Computed values

crystal, symmetry, case, method, remark, result, measured
tetragonal AgCu8, "I4/mmm, #139", "+2.4% equibiaxial strain in (001), other strain components zero", DFT-r2SCAN, without LO-TO splitting, ω_max(Γ) 228 1/cm, -
Mg2HgZn2Se5, R3m, -, DFT-PBEsol, -, bulk modulus B0 54 GPa, -
tetragonal AgHg2GaO4, "I-42m, #121", -, PBEsol+SOC, -, electronic density of states near the Fermi level (within about 0.2 eV) 0.298 states/eV per atom, -
PtTe2, P-3m1, -, optB86b-vdW, -, average volume per atom 25.0 Å³/atom, volume = 24.43 Å³/atom (diffraction)
LiAgBiAsO6, R3, -, SevenNet-0 (machine-learned potential), -, formation energy per atom -1.06 eV per atom, -
monoclinic Pb2MgSnSe4, "P2/m, #10", -, MACE-MPA-0 (machine-learned potential), -, formation energy per atom -0.67 eV per atom, -
tetragonal RhCu5, "P4/mmm, #123", cell parameters taken from AuCu5, DFT-PBEsol, -, room-temperature resistivity 9.8 micro-ohm cm, -
CdMgSeTe, I212121, -, DFT-PBEsol, -, electron effective mass m* 0.13 m_0, -